First-principles data

EuO2Rb (R-3m)
functional: r2SCAN meta-GGA
formation energy: -2.51 eV/atom

BiMnO4 (I41/amd)
functional: r2SCAN+U
remark: has imaginary modes
most imaginary phonon frequency: -25 1/cm

ordered GeTe0.5Se0.5 (R3m)
functional: r2SCAN+rVV10
root-mean-square displacement of Ge along one axis at 298 K: 0.125 Å
root-mean-square displacement of Te along one axis at 298 K: 0.119 Å
root-mean-square displacement of Se along one axis at 298 K: 0.125 Å

MgGa4O7 (C2/c), electrons
functional: HSE06+SOC
maximum PF/τ at 300 K: 2.4 ×10¹⁰ W/(m K² s)
maximum PF/τ at 600 K: 6.7 ×10¹⁰ W/(m K² s)
maximum PF/τ at 900 K: 12 ×10¹⁰ W/(m K² s)

ordered Sn0.25Ge0.25Si0.5 (I-42d)
functional: r2SCAN meta-GGA
remark: signs depend on the cell's orientation
Pockels coefficient r63: -0.23 pm/V
Pockels coefficient r41: -0.17 pm/V

InSTeY (R3m)
functional: r2SCAN+rVV10 and r2SCAN
remark: signs depend on the cell's orientation
piezo constant e15: 0.42 C m⁻²
piezo constant e22: 0.05 C m⁻²
piezo constant e31: 1.03 C m⁻²
piezo constant e33: 0.30 C m⁻²

CaMgB14 (Imma)
functional: r2SCAN meta-GGA
Ca a-axis RMS displacement at 298 K: 0.088 Å
square root of the b-axis mean-square displacement of Ca at 298 K: 0.070 Å
Ca c-axis RMS displacement at 298 K: 0.060 Å
Mg a-axis RMS displacement at 298 K: 0.062 Å
square root of the b-axis mean-square displacement of Mg at 298 K: 0.059 Å
Mg c-axis RMS displacement at 298 K: 0.085 Å

CoLaNaO6W (P21), at 600 K
functional: r2SCAN+U
median mean free path Λ of thermal energy carriers: 14 nm
median vg of heat-carrying phonons: 2.7 km/s
κ-weighted median phonon relaxation time: 4.4 ps

Rb2Se3 (Cmc21)
functional: r2SCAN+rVV10
root-mean-square displacement of Rb along one axis at 298 K: 0.160 Å
root-mean-square displacement of Se along one axis at 298 K: 0.150 Å

ordered CdTe0.25Se0.75 (P-43m)
functional: r2SCAN+rVV10
average linear thermal expansion coefficient at 1000 K: 4.1 ppm/°C
average linear thermal expansion coefficient at 1300 K: 4.1 ppm/°C

GeS2 (I-42d)
functional: r2SCAN meta-GGA
a-axis CTE at 300 K: 16.7 ppm/°C
αb (300 K): 16.7 ppm/°C
coefficient of thermal expansion (CTE) in the c direction at 300 K: 1.0 ppm/°C
experiment: GeS2 (amorphous): linear thermal expansion coefficient 7 10⁻⁶/K, linear thermal expansion coefficient 14 10⁻⁶/K (293 K)

Ca3LiO6Os (R-3c)
functional: r2SCAN meta-GGA
average on-site force constant of Li: 40 N/m
average on-site force constant of Ca: 126 N/m
average on-site force constant of Os: 695 N/m
average on-site force constant of O: 184 N/m

AlCTa2 MAX phase, at 600 K
functional: r2SCAN meta-GGA
median mean free path Λ of thermal energy carriers: 45 nm
median vg of heat-carrying phonons: 2.4 km/s
κ-weighted median phonon relaxation time: 19 ps

LiOH (P4/nmm)
functional: r2SCAN and r2SCAN+rVV10
high-frequency relative permittivity: 2.23
ionic dielectric constant: 3.95
refr. index: 1.49
birefringence Δn: 0.029
optical reflectivity at photon energies below Eg: 0.039
electronic polarizability: 1.77 Å³ per formula unit
experiment: refractive index 1.464 (at 589 nm)

LuY15O24 (C2), at 600 K
functional: r2SCAN meta-GGA
lattice thermal conductivity along the a axis within a single 100 nm grain: 3.4 W/m-K
b-axis lattice thermal conductivity of a single 100 nm grain: 3.6 W/m-K
c-axis lattice thermal conductivity of a single 100 nm grain: 3.6 W/m-K

C10H8MnO6 (C2/c)
functional: r2SCAN+rVV10 and HSE06
static k value: 4.2